Computed values

Within PBEsol, rutile WO2 (P42/mnm) is found to have a cell volume per atom of 11.0 A^3/atom. Experimentally, WO2 (P21/c) has a volume of 11.09 Å³/atom (diffraction).
Within PBE, W3MoSi8 (No. 65) (-0.5% isotropic strain within the (100) plane) is found to have an E_strain of 1.273 meV atom⁻¹ and a ⟨σ_∥⟩ (tension positive) of -2.862 GPa.
Within PBEsol, LaAs3O9 (No. 20) (in the LaP3O9 lattice) is found to have an electron effective mass of 0.60 m_0.
LaB2 (No. 191) (-1.5% isotropic strain within the (11-20) plane) was studied in PBE, where its cell volume per atom equals 13.7 A^3/atom.
Within LDA, Cs2AgCrCl6 (No. 164) (-2% axial strain in the [11-20] direction) is found to have a largest on-site spin moment of 3.050 Bohr magnetons, an E_strain of 1.254 meV atom⁻¹ and a uniaxial tensile stress (negative in compression) of -0.814 GPa.
Within r2SCAN, Cs2KScI6 (Fm-3m) is found to have a crystal density of 3.845 g/cm3, a mean nearest-neighbour distance of 3.232 Å, a lattice constant a of 12.43 Å and a Sc-site bond length averaged over the 6 nearest neighbours of 2.885 Å.
Ba3TaTi2O9 (P4/mmm) was studied in LDA (remark: doubtful), where its near-Fermi-level density of states (DOS, window half-width ≈ 0.4 eV) equals 0.193 states/eV per atom.
Within PBEsol, barium aluminum niobate (Ba2AlNbO6) (No. 225) is found to have an ε(0) of 25.6.
hafnium titanate (HfTiO4) (No. 115) was studied in HSEsol, where its calculated minimum direct band gap equals 3.878 eV.
Within PBEsol, SnGe7 (No. 156) (remark: without LO-TO splitting) is found to have a top zone-centre optical mode of 276 cm^-1. Experimentally, Ge0.875Sn0.125 (alloy, diamond cubic, biaxially strained, Fd-3m) has a highest zone-centre phonon of 291.1 cm⁻¹ (film, 300 K, Raman spectroscopy).
Within PBE, Ti2V3Mo3 (Pmm2) is found to have a near-Fermi-level density of states (DOS, window half-width ≈ 0.2 eV) of 1.229 states/eV per atom.
HfZrTi2Se8 (No. 25) was studied in PBEsol (remark: doubtful), where its near-Fermi-level density of states (DOS, window half-width ≈ 0.4 eV) equals 0.579 states/eV per atom and its spin polarisation near the Fermi level equals 37.21 %.